When tetragonal BaMnGe in P4/nmm, #129 (2 GPa) is calculated with r2SCAN meta-GGA (remark: doubtful: it relaxed to a cell whose proportions differ from the given one's by over 8%), the average DOS within approximately ±0.2 eV of the Fermi level is 0.601 states/eV per atom, the degree of spin polarisation around E_F is -7.11 % and the largest single-site spin moment (m_max) is 4.080 μB. As measured, BaMnGe (P4/nmm) at ambient pressure has an ordered moment of 3.7 μB (for Mn, by neutron diffraction). We ran r2SCAN meta-GGA on hexagonal ZrCuSn in P6₃mc, #186 (ε_biax = +1.5% in the (0001) plane, all other strains zero) (remark: without LO-TO splitting) and found that its ω_max(Γ) is 194 1/cm. We ran rVV10 on trigonal HfTiPtS₆ in P3m1, #156 and found that its formation energy is -1.19 eV per atom. We ran r2SCAN meta-GGA on orthorhombic RaMg₂S₂O in Immm, #71 and found that its atomic volume is 21.0 Å3/atom. We ran DFT (PBEsol) on hexagonal Ti₄AuAsN₂ in P6̄m2, #187 and found that its atomic volume is 12.8 Å3/atom. We ran r2SCAN meta-GGA on triclinic GeO₂ in P1, #1 (remark: without LO-TO splitting) and found that its ω_max(Γ) is 1009 1/cm. When GeO2 (rutile, P42/mnm) is measured, the highest zone-centre phonon is 870 cm⁻¹ (single crystal, B2g, Raman). When rhombohedral CaZnAsH in R3̄m, #166 is calculated with N12, the atomic volume is 17.2 Å3/atom. We ran DFT (PBEsol) on tetragonal Cs₂ZnF₅ in P4/mmm, #123 (-1% biaxial strain parallel to (001)) and found that its E_strained − E_unstrained is 0.329 meV/atom and its direction-averaged in-plane stress σ_ip (positive for tension) is -0.297 GPa. We ran r2SCAN meta-GGA on orthorhombic CrAs₂ in Pnnm, #58 (remark: not the ground state; doubtful: it relaxed to a cell whose proportions differ from the given one's by over 8%) and found that its atomic volume is 18.3 Å3/atom. When orthorhombic In₃Al₂P₄Sb in Imm2, #44 is calculated with r2SCAN meta-GGA (remark: without LO-TO splitting), the ω_max(Γ) is 411 1/cm. When AlGaP2O8 in C2 is calculated with DFT (PBEsol), the atomic volume is 14.7 Å3/atom. We ran r2SCAN meta-GGA on Mg6PbO8 in Fm-3m and found that its static ε_r is 11.1. We ran HSE06 hybrid DFT on tetragonal MoRuHg in I4mm, #107 (lattice parameters set to MoRuAu values) and found that its lowest zone-center optical phonon frequency (negative if imaginary) is 153.6 1/cm. When L12 PtPd₃ in Pm3̄m, #221 (ε_biax = -3% in the (001) plane, all other strains zero) is calculated with SCAN, the average DOS within approximately ±0.2 eV of the Fermi level is 1.581 states/eV per atom, the E_strained − E_unstrained is 41.74 meV/atom and the direction-averaged in-plane stress σ_ip (positive for tension) is -16.69 GPa. When orthorhombic CdZn₂S₂Se in C222, #21 (+1% biaxial strain parallel to (001)) is calculated with PET-MAD-S 1.6 (machine-learned potential) (remark: without LO-TO splitting), the ω_max(Γ) is 314 1/cm. We ran HSE06 hybrid DFT on CuNiO2 in C2/m (-1% biaxial strain in the (001) plane) (remark: doubtful) and found that its calculated electronic band gap is 2.37 eV. Experiment gives CuNiO2 (phase not stated) a band gap of 2.4 eV (sol-gel film on p-Si). We ran DFT (PBEsol) on tetragonal ScPt₅S in P4/mmm, #123 and found that its D_calc is 16.02 g/cm3, its mean distance to the closest neighbouring atom is 2.574 angstrom, its lattice parameter a is 3.959 angstrom, its lattice parameter c is 6.959 angstrom and its avg. 1NN shell distance (Pt site) is 2.673 angstrom. When tetragonal KSr₂SbO in P4/mmm, #123 is calculated with r2SCAN meta-GGA, the formation energy is -1.73 eV per atom. When orthorhombic SrPdSiGe₂ in Fmm2, #42 is calculated with WC, the atomic volume is 19.6 Å3/atom. We ran HSE06 hybrid DFT on tetragonal Ti₂PdSb₃ in P4̄m2, #115 and found that its atomic volume is 20.0 Å3/atom. When tetragonal CsBaCl₃ in P4/mbm, #127 is calculated with PBEsol+D3, the formation energy is -2.61 eV per atom. When orthorhombic SrO₂ in Cmcm, #63 (lattice parameters set to CaO₂ values) is calculated with HSE06 hybrid DFT, the calculated minimum direct band gap is 5.194 eV. We ran HSE03 on SmNi2P2 in Fmmm (+1% biaxial strain in the (001) plane) and found that its magnetic moment per atom is 0.00 μB/atom. We ran DFT (PBEsol) on orthorhombic CuMo₅ in Cmmm, #65 and found that its atomic volume is 14.9 Å3/atom. We ran r2SCAN+D3(BJ)-ATM on cubic YScF₆ in Fm3̄m, #225 and found that its static ε_r is 6.5. When orthorhombic W₂CoNi in Pmm2, #25 is calculated with RPA@r2SCAN, the formation energy is 0.11 eV per atom. We ran DFT (PBEsol) on tetragonal Ca₂HgNSb in P4/mmm, #123 and found that its bulk modulus K is 67 GPa. We ran MACE-MPA-0 (machine-learned potential) on Zn3Pt6CoNi2 in C2/m (on the lattice of Mg3Pt6CoNi2) and found that its lowest zone-center optical phonon frequency (negative if imaginary) is 33.40 1/cm. When tetragonal La₄Ag₃Zn in P4/mmm, #123 (8 GPa) is calculated with r2SCAN meta-GGA, the average DOS within approximately ±0.2 eV of the Fermi level is 0.873 states/eV per atom. When tetragonal NbAu₃ in P4/mmm, #123 is calculated with mBEEF, the formation energy is -0.18 eV per atom. When triclinic Be₂Zn₃CdSe₂S₂Te₂ in P1, #1 is calculated with DFT-LDA, the electron band mass is 0.14 m0. When orthorhombic Na₂HgSiS₂Se₂ in Fmm2, #42 is calculated with DFT-LDA, the atomic volume is 25.0 Å3/atom.